Computed values

Within MACE-MPA-0 (machine-learned potential), SrAg₄PbO₄ (C2, #5) (remark: without LO-TO splitting) is found to have a highest zone-center phonon frequency of 450 cm-1.

Within r2SCAN meta-GGA, HfMo5CN5 (P3m1) (-3% biaxial strain in the (11-20) plane) is found to have a lattice constant a of 2.846 Å, a lattice constant c of 16.61 Å, a density of 10.28 g/cm³, a mean distance to the nearest neighbour of 2.149 Å, a shortest distance from C to its first shell of neighbours of 2.142 Å and a longest distance from C to its first shell of neighbours of 2.167 Å.

Hf2TiC3 (P-3m1) was studied in SevenNet-l3i5 (machine-learned potential) (remark: without LO-TO splitting), where its highest zone-center phonon frequency equals 638 cm-1.

TaCo₂Al (P4/mmm, #123) was studied in MACE-MPA-0 (machine-learned potential) (remark: doubtful: it relaxed to a cell whose proportions differ from the given one's by over 8%), where its elastic constant C44 equals 76.75 GPa, its Poisson's ratio (Hill average) equals 0.350, its longitudinal speed of sound in a polycrystal equals 5.356 km/s, its transverse speed of sound in a polycrystal equals 2.572 km/s and its elastic Debye temperature equals 366.2 K.

nickel monoaluminide (NiAl) (C2/m, #12) (biaxial ε_∥ = -2%, (010) plane) was studied in DFT-LDA, where its density of states within about 0.2 eV of the Fermi level equals 0.494 states/eV per atom, its energy relative to the unstrained cell equals 8.152 meV/atom and its mean in-plane stress, positive in tension equals -5.651 GPa.

Within SevenNet-0 (machine-learned potential), RuPdTi₂Ge₄ (Pm, #6) is found to have a lowest optical phonon at the zone centre (negative if imaginary) of 78.68 cm⁻¹.

Within DFT (PBEsol), Ta3SiGe4 (P-43m) is found to have a density of states within about 0.2 eV of the Fermi level of 0.669 states/eV per atom.

Si₂CN₄ (Aea2, #41) (biaxial ε_∥ = +2.4%, (001) plane) was studied in GFN1-xTB (tight binding), where its energy relative to the unstrained cell equals 16.40 meV/atom and its mean in-plane stress, positive in tension equals 7.524 GPa.

TiSi₂O₆ (C222, #21) (biaxial ε_∥ = -1.2%, (100) plane) was studied in PET-MAD-S 1.6+D3(BJ) (machine-learned potential), where its volume equals 15.3 Å³/atom.

Fe3Al (Fm-3m) was studied in DFT-LDA, where its net magnetic moment equals 1.52 μB/atom. In experiments on it, the saturation moment per atom is 1.3 μB.

Within MACE-MPA-0 (machine-learned potential), Hf₅GaSn₃ (P6₃/mcm, #193) (-1% [1-100] uniaxial strain) is found to have a volume of 20.7 Å³/atom.

EuPtAlZn2 (Imm2) was studied in MACE-MPA-0 (machine-learned potential), where its formation energy equals -0.60 eV/atom.

Within PBE0, Cd₄STe₃ (Pmm2, #25) is found to have a calculated smallest direct gap of 2.071 eV.

ZrTaTi₂Si₄ (Pmmm, #47) was studied in DFT (PBE), where its calculated band gap equals 0.00 eV.

germanium tetrahydride (GeH₄) (Cmcm, #63) was studied in DFT-LDA, where its volume equals 7.8 Å³/atom.

SrCuNiAs2 (I-4m2) (+2.25% biaxial strain in the (110) plane, other dimensions held) was studied in DFT (PBE), where its density of states within about 0.2 eV of the Fermi level equals 0.500 states/eV per atom.

Within r2SCAN meta-GGA, LiAg₂ (P-62m, #189) (-3.6% [1-100] uniaxial strain) (remark: doubtful: the k-mesh, or the interpolation on it, may be too coarse) is found to have a density of states within about 0.2 eV of the Fermi level of 0.239 states/eV per atom.

In₃GaP₄ (Cm, #8) (+0.5% [001] uniaxial strain) was studied in r2SCAN meta-GGA, where its longest distance from In to its first shell of neighbours equals 2.584 Å and its mean transverse strain equals -0.123 %.

Within DFT (PBE), orthorhombic lead dichloride is found to have a hole mass (harmonic mean over directions) of 2.061 m_e.

Fe₄Ni (R-3m, #166) (pressurized to 4.5 GPa) was studied in DFT (PBE), where its lattice constant a equals 2.463 Å, its lattice constant c equals 30.53 Å, its density equals 8.758 g/cm³, its mean distance to the nearest neighbour equals 2.436 Å, its shortest distance from Ni to its first shell of neighbours equals 2.463 Å and its longest distance from Ni to its first shell of neighbours equals 2.500 Å.

Within DFT (PBEsol), ZrTiVN₃ (P3m1, #156) (biaxial ε_∥ = -1%, (11-20) plane) is found to have a density of states within about 0.2 eV of the Fermi level of 0.488 states/eV per atom, an energy relative to the unstrained cell of 3.570 meV/atom and a mean in-plane stress, positive in tension of -5.787 GPa.

Cs₂SrPbCl₆ (P4/mmm, #123) was studied in DFT (PBE), where its formation energy equals -1.94 eV/atom.

Within PW91, PbZn₄S₅ (R3m, #160) is found to have a calculated smallest direct gap of 1.377 eV.

In₂AlSb₃ (I-4m2, #119) was studied in r2SCAN meta-GGA, where its lattice constant a equals 4.546 Å, its lattice constant c equals 19.27 Å, its density equals 5.184 g/cm³, its mean distance to the nearest neighbour equals 2.763 Å, its shortest distance from Al to its first shell of neighbours equals 2.706 Å and its longest distance from Al to its first shell of neighbours equals 2.706 Å.

Within DFT (PBEsol), 9R metallic lithium (R-3m, #166) (+2% [0001] uniaxial strain) is found to have a lattice constant a of 3.026 Å, a lattice constant c of 23.05 Å, a density of 0.567 g/cm³, a mean distance to the nearest neighbour of 3.026 Å, a shortest distance from Li to its first shell of neighbours of 3.026 Å and a longest distance from Li to its first shell of neighbours of 3.101 Å. When unstrained Li (9-layer polytype, R-3m) is measured, a = 3.101, c = 22.765 Å (polycrystal, 20 K, neutron powder diffraction by Berliner et al.). When unstrained Li (Im-3m) is measured, the density is 0.535 g/cm³ (293 K).

HfZrN₂ (P4/mmm, #123) (P4/mmm ordering, 67% unlike pairs) was studied in DFT (PBEsol), where its density of states within about 0.4 eV of the Fermi level equals 0.310 states/eV per atom and its energy relative to the P4mm order equals 3.242 meV/atom.

Within SevenNet-0+D3(BJ) (machine-learned potential), BaLaScO4 (I4mm) (remark: without LO-TO splitting) is found to have a highest zone-center phonon frequency of 534 cm-1.

Within PET-OMAD-S (machine-learned potential), AgHgPS₃ (Cc, #9) is found to have a bulk modulus of 37 GPa.

Cu₄AgCl₅ (Immm, #71) was studied in PET-OMat-S (machine-learned potential), where its formation energy equals -0.39 eV/atom.

Within DFT (PBEsol), YSi₂TaO₈ (I-4m2, #119) is found to have a mean electron effective mass of 1.72 m_e.

CdZnTe₂ (P3m1, #156) (-1.5% [11-20] uniaxial strain) was studied in PET-MAD-S 1.6 (machine-learned potential), where its lowest optical phonon at the zone centre (negative if imaginary) equals 34.38 cm⁻¹.

Within BLYP, Sc₂In₂GaN₅ (R3m, #160) (biaxial ε_∥ = -0.75%, (0001) plane) is found to have a volume of 12.2 Å³/atom.